DFT results

At the PBEsol level, MgZnAl (space group Imma) (remark: without LO-TO splitting) shows a highest zone-center phonon of 369 cm⁻¹. At the r2SCAN+D3(BJ)-ATM level, Sn$_3$GeO$_8$ (space group P$\bar{4}$m2, No. 115) (-2% (110) biaxial strain) (remark: without LO-TO splitting) shows a highest zone-center phonon of 808 cm⁻¹. At the PBEsol level, Ti$_2$ZnGe$_3$ (space group Amm2, No. 38) (remark: without LO-TO splitting) shows a highest zone-center phonon of 311 cm⁻¹. At the LDA level, CaZn4S5 (space group I-4m2) (remark: without LO-TO splitting) shows a highest zone-center phonon of 381 cm⁻¹. At the PBEsol level, OsIr$_7$ (space group Fm$\bar{3}$m, No. 225) (remark: without LO-TO splitting) shows a highest zone-center phonon of 196 cm⁻¹. At the AM05 level, BaMgHg2Al2 (space group P-3m1) (remark: without LO-TO splitting) shows a highest zone-center phonon of 271 cm⁻¹. At the PET-OMat-S (machine-learned potential) level, CrAlH6 (space group R-3, rhombohedral) (remark: without LO-TO splitting) shows a highest zone-center phonon of 2039 cm⁻¹. At the HSE06 level, CuZn$_2$Al (space group I$\bar{4}$m2, No. 119) (remark: without LO-TO splitting) shows a highest zone-center phonon of 244 cm⁻¹. At the B3LYP level, wolframite-type GaTaO4 (space group P2/c) (+1.2% biaxial strain in the (001) plane) (remark: without LO-TO splitting) shows a highest zone-center phonon of 817 cm⁻¹. According to PBEsol, perovskite potassium tantalate (+1.2% strain applied along the [001] axis) (remark: without LO-TO splitting) has a highest zone-center phonon of 528 cm⁻¹. In experiments on unstrained KTaO3 (Pm-3m), the highest zone-centre phonon is 543 cm⁻¹ (powder, 300 K, infrared reflectivity). At the PBEsol level, alpha-cadmium diphosphide (remark: without LO-TO splitting) shows a highest zone-center phonon of 460 cm⁻¹. In the lab, CdP2 (P43212) shows a highest zone-centre phonon of 465.7 cm⁻¹ (single crystal, infrared reflectance). At the PET-OMAD-S (machine-learned potential) level, InAl$_5$N$_4$As$_2$ (space group R3, No. 146) (remark: without LO-TO splitting) shows a highest zone-center phonon of 798 cm⁻¹.